Simulation summary

When Ac<sub>2</sub>CdO<sub>4</sub> (I4/mmm) is calculated with an independent-particle absorption spectrum (r²SCAN, shifted to HSE06's gap), the electronic permittivity by independent particles is 4.32, the long-wave birefringence by independent particles is 0.081, the long-wave refractive index by independent particles is 2.08, the spread of the onset of absorption between polarisations is 0.35 eV and the calculated height of the onset of absorption above the band gap is 1.96 eV.

When NaZn<sub>2</sub>GaO<sub>4</sub> (I-42m) is calculated with DFT (r2SCAN), the formation energy is -1.8 eV per atom.

We ran DFT (LDA) on RuB2-type osmium diboride and found that its depth of absorption at 30.4 nm by TDDFT is 24.4 nm, its depth of absorption at 58.4 nm by TDDFT is 5.2 nm, its reflectance at 30.4 nm by TDDFT is 1.61 % and its reflectance at 58.4 nm by TDDFT is 36.5 %.

When elpasolite Cs<sub>2</sub>KInF<sub>6</sub> is calculated with DFT (r2SCAN), the net magnetic moment is 0.0 μB per atom.

When Ba<sub>2</sub>YPaO<sub>6</sub> (Fm-3m) is calculated with DFT (r2SCAN), the density is 6.73 g/cm³, the energy above competing phases is 33 meV/atom and the cohesive energy is 6.77 eV/atom.

We ran at 0 K, r²SCAN on KTaSiO5 (Cm) and found that its largest clamped Pockels coefficient r is 38.42 pm/V, its clamped n³r in the best direction is 258.9 pm/V and its largest clamped n³r over the permittivity along the field is 10.89 pm/V.

We ran r²SCAN+rVV10 on L12 LuAl<sub>3</sub> and found that its net magnetic moment is 0.0 μB per atom.

Measurements on Ba3Ga2N4 (Pnna) find a volume of 18.23 Å³/atom (diffraction). When Ba<sub>3</sub>Ga<sub>2</sub>N<sub>4</sub> (Pnna) is calculated with DFT (r2SCAN), the volume is 18 Å³ per atom.